compound & space group & system & theory & result & experiment \\
\hline
Rb$_{2}$PbBr$_{4}$ & C2/m & - & r2SCAN & harmonic average of the effective mass of holes over crystal directions 1.613 m_e & - \\
TaNO & C2/m & +0.8% biaxial strain in the (100) plane & HSE06 & computed smallest direct gap 3.604 eV; strain energy 1.909 meV/atom; mean in-plane stress σ$_{∥}$ (positive = tensile) 3.048 GPa & unstrained TaNO (C2/m): smallest direct gap 2.59 eV (powder, optical) \\
Ca$_{2}$CoAlO$_{6}$ & C2/m & - & SevenNet-0 (machine-learned potential) & V/N 10.6 Å³/atom & - \\
HfZr$_{2}$S$_{3}$Te$_{3}$ & Cm & at 6 GPa & TM & D(E) averaged from about 0.2 eV below to about 0.2 eV above E$_{F}$ 0.196 states/eV per atom & - \\